When the (201) surface of Ti3Be2 [P4/mbm] is calculated with DFT-r2SCAN, the surface energy γ is 1.9 J/m^2. We ran DFT-r2SCAN on BaGaBi2 [C2/c] and found that its density is 7.75 g/cm^3, its decomposition energy ΔE_d (compound minus competing phases) is 54 meV per atom, its cohesive energy E_c is 2.94 eV per atom and its D(E_F) is 0.42 per eV per atom. When the HfWRe(001) surface [Imma] is calculated with DFT-r2SCAN, the surface energy γ is 3.4 J/m^2. When ordered Hf0.5Zr0.5Co2B2 [P4/mmm] is calculated with DFT-r2SCAN, the elongation of the crystal's equilibrium form is 1, the flatness of the equilibrium crystal shape is 1.22, the Wulff area ratio A_{hkl}/A_total for the dominant form is 40 %, the mean surface energy of the equilibrium morphology is 2.91 J/m^2, the E_form (5 nm NP) is -0.388 eV per atom and the Wadell sphericity of the Wulff polyhedron is 0.95. When Ca7SnNb16O32 [Cm] is calculated with r2SCANh, the cell volume per atom is 13 Å³/atom. We ran DFT-r2SCAN on Sc4CS2 [R-3m] and found that its enthalpy of formation is -1.5 eV per atom. We ran DFT-r2SCAN on SnGe2O6 [C2] and found that its enthalpy of formation is -1.7 eV per atom. When Li2BaS2 [P-3m1] is calculated with DFT-r2SCAN, the incompressibility is 40 GPa. When C49 TiSi2 [Cmcm] is calculated with DFT-PBEsol, the net magnetization is 0.0 μB/atom. When Bi2FeGaO6 [P1] is calculated with DFT-r2SCAN, the enthalpy of formation is -1.6 eV per atom. When the BaYAgSe3(001) surface [Cmcm] is calculated with DFT-r2SCAN, the surface energy γ is 0.6 J/m^2. We ran DFT-r2SCAN on Y11TaF36 [C2] and found that its cell volume per atom is 11 Å³/atom. We ran r2SCAN+rVV10 on Sb2TeI [R-3m] and found that its cell volume per atom is 36 Å³/atom. When monoclinic yttrium oxyhydroxide is calculated with G₀W₀@r2SCAN, the calculated E_g^G₀W₀ is 6.54 eV. We ran r2SCAN+rVV10 on Sc3InS6 [R3] and found that its enthalpy of formation is -1.8 eV per atom. We ran DFT-HSE06 on PtAsS [Pca21] and found that its calculated bandgap energy is 0.0 eV. When Ti5Ni2Zn4 [I4/mmm] is calculated with DFT-r2SCAN, the enthalpy of formation is -0.3 eV per atom. We ran r2SCAN+rVV10 on Hg3Cd8WTe12 [P1] and found that its density is 6.49 g/cm^3, its decomposition energy ΔE_d (compound minus competing phases) is 158 meV per atom, its cohesive energy E_c is 2.37 eV per atom and its D(E_F) is 0.02 per eV per atom. We ran a hybrid's calculation of manganese's light (HSE06 ΔSCF on r2SCAN+U's structure, scaled to measurement) on magnesium metagermanate ilmenite and found that its Mn²⁺ emission energy is 1.819 eV. We ran the study of adsorption in HSE06+D4 (starting from r2SCAN's structures) on the hexagonal gadolinia(0001) surface [P-3m1] and found that its H2O adsorption energy (HSE06+D4) is -0.65 eV, its NH3 adsorption energy (HSE06+D4) is -0.73 eV and its E_ads(H2O) − E_ads(NH3) (HSE06+D4) is 0.08 eV. We ran r2SCANh on CaCd15Be8O24 [P1] and found that its enthalpy of formation is -1.8 eV per atom. When Cd2ZnTe3 [Cc] is calculated with DFT-r2SCAN, the density is 5.68 g/cm^3, the decomposition energy ΔE_d (compound minus competing phases) is 5 meV per atom and the cohesive energy E_c is 2.30 eV per atom. We ran DFT-r2SCAN on AsN9 [P21/c] and found that its electronic part of the relative permittivity at the r²SCAN level is 3.01. When YGa (Cmcm) is measured, the volume is 23.79 Å³/atom (diffraction). We ran DFT-r2SCAN on YGa [Pm-3m] and found that its cell volume per atom is 23 Å³/atom.